DFT results

PBEsol+SOC gives Cu4YLa (space group #216) a computed VBM–CBM gap of 0.0 eV. r2SCAN predicts that Bi2AlScO6 (space group #8) has a computed VBM–CBM gap of 2.8 eV. SCAN gives BiSbSTe2 (space group #10) a computed VBM–CBM gap of 0.3 eV. PBEsol gives Na6SrF8 (space group #148) a computed VBM–CBM gap of 5.5 eV. LDA gives GaScIn2N4 (space group Cm) a computed VBM–CBM gap of 1.0 eV. PBE0+SOC gives Al3B2As5 (space group #160) (at the lattice parameters of Al3B2P5) a computed VBM–CBM gap of 1.7 eV. HSE06 gives Mg4SrSO4 (space group #12) a computed VBM–CBM gap of 3.2 eV. B1WC gives Mg2K2AsSb (space group #99) a computed VBM–CBM gap of 1.8 eV. HSEsol gives Bi2Cs2O5 (space group #1) (-2.25% axial strain along [100] at fixed cross-section) a computed VBM–CBM gap of 2.8 eV. r2SCAN+SOC gives TaNb5 (space group #12) a computed VBM–CBM gap of 0.0 eV. PBEsol gives KLi4NBr2 (space group R-3m) a computed VBM–CBM gap of 1.1 eV. DD-PBE0 predicts that SnCu4SiS6 (space group #8) has a computed VBM–CBM gap of 1.2 eV. In experiments on Cu2Sn0.5Si0.5S3 (alloy, Cc), the band gap is 1.4 eV.